Computed values

Calculations on ScSbSe (I4/mmm, no. 139) with HSE06 (remark: doubtful) yield a theoretical Eg (direct) of 0.745 eV. Calculations on Mo₂SrBaO₈ (Pm, no. 6) (+0.8% equibiaxial strain in (100)) with r2SCAN yield a theoretical Eg (direct) of 4.343 eV. Experimentally, Mo2SrBaO8 (alloy, I41/a) has a band gap of 4.71 eV (nanostructure, UV-visible absorption). Calculations on Ag₂CaS₂ (P3̄m1, no. 164) with M08-SO yield a theoretical Eg (direct) of 3.845 eV. With PBEsol, we obtain for Ta₂NaRbO₆ (Fm3̄m, no. 225) (same cell size and shape as KNaTa₂O₆) a theoretical Eg (direct) of 2.136 eV. Calculations on RuAsTe (P21/c) (+1.8% shear strain between [100] and [010]) with GLLB-SC yield a theoretical Eg (direct) of 1.597 eV. Calculations on Cd2Zn2Se3Te (Pm) with M08-HX yield a theoretical Eg (direct) of 4.170 eV. Calculations on ZnAsS₃ (C2/m, no. 12) (+0.5% equibiaxial strain in (001)) with DD-r2SCANH yield a theoretical Eg (direct) of 3.143 eV. With HSE06, we obtain for Li₂KRbSe₂ (P4mm, no. 99) (-1.5% equibiaxial strain in (110)) a theoretical Eg (direct) of 3.499 eV. With r2SCAN+D3(BJ), we obtain for HfSr₂S₄ (Pbam, no. 55) a theoretical Eg (direct) of 1.866 eV. With N12-SX, we obtain for MoWS₄ (P6̄m2, no. 187) ((0001) plane strained biaxially by +4.5%, remaining dimensions unchanged) a theoretical Eg (direct) of 1.415 eV. Experiment gives unstrained Mo0.5W0.5S2 (alloy, 2H, P63/mmc) a smallest direct gap of 1.94 eV (80 K, reflectance spectroscopy). With rMGGAC, we obtain for Al₂O₃ (Cmc2₁, no. 36) ((001) plane strained biaxially by +3%, remaining dimensions unchanged) a theoretical Eg (direct) of 5.006 eV. As measured, unstrained Al2O3 (α, R-3c) has a band gap of 8.7 eV (single crystal). Calculations on beta-Ga2O3 (C2/m) (-0.8% uniaxial strain along [100]) with HSE06 yield a theoretical Eg (direct) of 4.162 eV. Measurements on unstrained Ga2O3 (β, C2/m) find a smallest direct gap of 4.9 eV (ARPES).